Simulation summary

| Formula | Space group | Case | Method | Remark | Enthalpy of formation [eV atom⁻¹] | observed |
|---|---|---|---|---|---|---|
| HfZrSn₂S₄Se₄ | C2/m, No. 12 | - | DFT-LDA | doubtful: it includes the strain energy of another functional's geometry | -0.88 | - |
| NbW₃O₈ | C222, No. 21 | - | revPBE | - | -1.80 | - |
| TiMo₂Si₆ | C222, No. 21 | - | DFT (PBE) | doubtful: it includes the strain energy of another functional's geometry | -0.50 | - |
| TaMoS₄ | P6̄m2, No. 187 | - | r²SCAN+rVV10 | - | -1.14 | - |
| In₃PAs₂ | Pmm2, No. 25 | - | DFT (PBEsol) | - | -0.19 | - |
| Hf₅Zr | P6̄m2, No. 187 | - | vdW-DF-cx | doubtful: it includes the strain energy of another functional's geometry | 0.00 | - |
| Bi₄TeS₃Se₂ | P2/m, No. 10 | - | MACE-MPA-0+D3(BJ) (machine-learned potential) | - | -0.39 | - |
| IrSbTe | Pca2₁, No. 29 | - | MACE-MPA-0 (machine-learned potential) | - | -0.42 | - |
| Sc₃Cu₂AuSi₃ | Amm2, No. 38 | - | vdW-DF2 | - | -0.54 | - |
| Sr₂HfZrS₂O₄ | I4/m, No. 87 | - | MACE-MPA-0 (machine-learned potential) | - | -2.81 | - |
| FeNiB₂ | Pmc2₁, No. 26 | - | DFT (PBE) | doubtful: it includes the strain energy of another functional's geometry | -0.32 | - |
| scandium zirconate | R3̄, No. 148 | - | DFT (PBE) | - | -3.42 | - |
| HgAg₃ | Pm3̄m, No. 221 | - | SevenNet-0 (machine-learned potential) | - | 0.02 | - |
| Bi₄AsTe₄Cl | C2/m, No. 12 | free-standing 2D crystal, 1 layer | MACE-MPA-0+D3(BJ) (machine-learned potential) | - | -0.19 | - |
| Si5C | I-4m2 | - | PET-OMAD-S (machine-learned potential) | - | 0.20 | - |
| ScAlP₂ | P3m1, No. 156 | - | optB88-vdW | doubtful: it includes the strain energy of another functional's geometry | -0.84 | - |
| SrSn3 | Pm-3m | - | MACE-MPA-0 (machine-learned potential) | - | -0.39 | - |
| gallium(III) antimonide-I | - | - | SevenNet-0 (machine-learned potential) | - | -0.14 | formation enthalpy -41.9 kJ/mol, or -0.217 eV per atom |
| RuTeSe | Pmn21 | - | DFT (PBE) | doubtful: it includes the strain energy of another functional's geometry | -0.33 | - |
| HfZr₅N₆ | P6̄m2, No. 187 | - | LAK | - | -1.79 | - |
| YLuCl₆ | C2, No. 5 | free-standing 2D crystal, 1 layer | vdW-DF-cx | doubtful: it includes the strain energy of another functional's geometry | -2.47 | - |
| vanadium(IV) sulfide | P3̄m1, No. 164 | - | r²SCAN+D3(BJ) | - | -1.07 | - |
| Bi₂Sb₂Se₃Te₃ | Cm, No. 8 | free-standing 2D crystal, 1 layer | vdW-DF-C09 | doubtful: it includes the strain energy of another functional's geometry | -0.16 | - |
| MgHgSeTe | R3m, No. 160 | - | DFT (PBEsol) | - | -0.60 | - |
| FeNi | P6̄m2, No. 187 | - | PET-OMat-S (machine-learned potential) | - | 0.00 | - |
| Hg3Zn2SeTe4 | Cm | - | DFT (PBEsol) | - | -0.18 | - |
| YSc4AlN6 | Cm | - | MACE-MPA-0 (machine-learned potential) | - | -1.70 | - |
| zinc tungsten oxide | C2/c, No. 15 | - | PBE+D3(BJ) | - | -1.89 | ZnWO4 (monoclinic, P2/c): formation enthalpy -1273.8 kJ/mol (298 K) |
| chromic chloride | - | free-standing 2D crystal | PET-OMat-S (machine-learned potential) | - | -1.35 | - |
| MoGeSi | Cmcm, No. 63 | - | PW91 | doubtful: it includes the strain energy of another functional's geometry | -0.25 | - |
| Ge₄STe₂Se | Pm, No. 6 | - | r²SCAN+rVV10 | - | -0.11 | - |
| C40 tantalum disilicide | - | - | PW91 | doubtful: it includes the strain energy of another functional's geometry | -0.43 | formation enthalpy -28 kcal/mol (approximate value) |